First-principles data

We ran GGA-PBEsol on Co3In2Sn (P6/mmm) (remark: the magnetic order is undecided) and found that its maximum local moment m_max is 0.57 Bohr magnetons, its saturation magnetization is 0.19 T, its magnitude of the spin polarisation P at the Fermi energy is 79 % and its E(lowest non-FM order) − E(FM) is 2 meV per magnetic atom.
We ran r²SCAN on PtThO (I41/amd) and found that its volume per atom is 18.7 Å3/atom.
We ran r²SCAN on Y2HgO2Cl4 (P21) and found that its shear modulus G is 13 GPa and its tensile modulus is 32 GPa.
We ran GGA-PBE on NdIr2B2 (Fddd) and found that its ΔHf is -0.72 eV per atom.
We ran r2SCAN0 on Tl2HfF6 (P-3m1) and found that its computed direct band gap is 7.28 eV, its ρ_calc is 7.46 g/cc and its energy above the lowest-energy combination of other phases is 12 meV per atom.
When Zr2Ta3B3N2 (Cmcm) is calculated with GGA-PBE, the ρ_calc is 11.16 g/cc, the crystal binding energy relative to isolated atoms is 7.78 eV per atom and the N(EF) is 0.24 per eV per atom.
When ordered K0.2Li0.8I (I-4) is calculated with r²SCAN, the computed Eg is 4.77 eV.
We ran r2SCAN+U on Cs2KTiF6 (Immm) (remark: the magnetic order is undecided) and found that its magnetic moment per atom is 0.10 μB per atom.
We ran HSE on HfSeS (R-3m) and found that its computed direct band gap is 2.41 eV.
When rubidium tetrafluoroaurate (RbAuF4) (I4/mcm) is calculated with HSE, the computed direct band gap is 4.86 eV and the ρ_calc is 4.97 g/cc. Experimentally, it has a density of 5.25 g/cm³ (KBrF4 type, powder, X-ray density).
When manganese dioxide (MnO2) (Pbcn) is calculated with PBEsol+U, the band strength A of the most intense infrared absorption is 1262 km/mol per formula unit, the summed intensity of all IR-active modes per unit volume is 160.30 km/mol per Å³, the relative contribution of the strongest band to the total infrared intensity is 29 % and the highest zone-centre vibrational wavenumber excluding the longitudinal-optical (LO) shift is 726 1/cm. In experiments on MnO2 (lambda, delithiated spinel, Fd-3m), the highest zone-centre phonon is 640 cm⁻¹ (powder, ex situ Raman mapping).
We ran r²SCAN on Ta3Ni5 (P4/mmm) and found that its ρ_calc is 13.08 g/cc, its energy above the lowest-energy combination of other phases is 71 meV per atom, its crystal binding energy relative to isolated atoms is 6.13 eV per atom and its N(EF) is 0.68 per eV per atom.